DFT results

BaSn2Bi2 in P-3m1, trigonal / PET-OMat-S (machine-learned potential) / volume 38.9 Å³/atom
GeSi3O8 in P-4m2 / DFT (r2SCAN) / volume 17.8 Å³/atom
K2TaNbO6 in Fm-3m / DFT (PBEsol) / volume 12.7 Å³/atom
Li2SrTa2S7 in I4/mmm, at 2 GPa / PET-OMAD-S (machine-learned potential) / volume 18.8 Å³/atom
GeSi2O6 in C222, orthorhombic, -1.5% biaxial strain in the (001) plane / DFT (PBE) / volume 14.7 Å³/atom
In6AlSb7 in R3, rhombohedral / SevenNet-l3i5 (machine-learned potential) / volume 35.6 Å³/atom
Cs2PdI6 in Fm-3m, cubic, +1% uniaxial strain along [110] / DFT (PBEsol) / volume 38.8 Å³/atom
CaZrPd4Bi2 in R-3m, rhombohedral, at 4 GPa / PET-OMat-S (machine-learned potential) / volume 19.8 Å³/atom
ScInGaAlO6 in R3, -3% biaxial strain in the (0001) plane / DFT (PBEsol) / volume 10.2 Å³/atom
NiO in R-3m, rhombohedral, +3% biaxial strain in the (0001) plane / DFT (PBEsol) / volume 8.9 Å³/atom; vs expt.: unstrained NiO (Fm-3m): volume = 9.11 Å³/atom (diffraction)
NiP3 in Im-3 / SevenNet-l3i5 (machine-learned potential) / volume 14.9 Å³/atom; vs expt.: volume = 14.92 Å³/atom (diffraction)
InGa2Sb3 in Imm2, orthorhombic, -1% biaxial strain in the (001) plane / PBE+D3(BJ) / volume 30.8 Å³/atom
ordered In0.75Ga0.25N in P63mc, hexagonal / MACE-MPA-0 (machine-learned potential) / volume 14.9 Å³/atom
CaTi2Pb2 in P4/nmm, tetragonal, at 8 GPa / DFT (PBEsol) / volume 22.6 Å³/atom
ordered Hf0.5Ti0.5N in C2, monoclinic / PET-OMat-S (machine-learned potential) / volume 10.8 Å³/atom
W3Nb3Al2C4 in P3m1 / SevenNet-l3i5 (machine-learned potential) / volume 13.2 Å³/atom
InGaZnO4 in R3m, rhombohedral, +2% biaxial strain in the (0001) plane / DFT (PBEsol) / volume 11.9 Å³/atom
AgAlSeS in I212121, orthorhombic / DFT (PBEsol) / volume 22.3 Å³/atom
HfTiMo2S8 in C2/m, monoclinic / DFT (PBE) / volume 19.5 Å³/atom
SnO2 in P3221, trigonal / DFT (PBE) / volume 18.3 Å³/atom; vs expt.: SnO2 (P42/mnm): volume = 11.97 Å³/atom (diffraction)
ordered W0.125Mo0.875N in Cm, monoclinic, -1.5% biaxial strain in the (010) plane / DFT (r2SCAN) / volume 10.0 Å³/atom
W3Pd2Si4 in C2/m, monoclinic / MACE-MPA-0 (machine-learned potential) / volume 14.1 Å³/atom
chalcopyrite ZnGeAs2 in I-42d / PBE+D3(BJ) / volume 23.3 Å³/atom; vs expt.: volume = 22.40 Å³/atom (diffraction)
K2NaMnF6 in I4/mmm, -2.4% biaxial strain in the (001) plane / DFT (PBE) / volume 14.7 Å³/atom
NbWVSi6 in I4mm / PET-OMat-S (machine-learned potential) / volume 13.8 Å³/atom
ZnGaAl in P4mm, tetragonal / DFT (PBE) / volume 17.9 Å³/atom
Cd5HgS5Se in P3m1 / PET-OMAD-S (machine-learned potential) / volume 25.4 Å³/atom
Cd3SeTe2 in P3m1, P3m1 order with 33% unlike pairs / bond-order (force field) / volume 31.8 Å³/atom
Co2Ni2PbGe in P3m1, trigonal, at 2.5 GPa / CHGNet 0.3.0 (machine-learned potential) (remark: doubtful: it relaxed to a cell whose proportions differ from the given one's by over 8%) / volume 14.0 Å³/atom
Fe in I4/mmm, tetragonal, +0.8% uniaxial strain along [100] / DFT-LDA / volume 10.0 Å³/atom; vs expt.: unstrained Fe (Im-3m): volume = 11.76 Å³/atom (298 K, diffraction)
K2SeBr6 in Fm-3m, cubic, at 2 GPa / DFT (PBE) / volume 30.1 Å³/atom; vs expt.: K2SeBr6 (Fm-3m) at ambient pressure: volume = 30.91 Å³/atom (diffraction)
AuNaTe4 in P2/c, monoclinic, at 4 GPa / DFT (r2SCAN) / volume 28.7 Å³/atom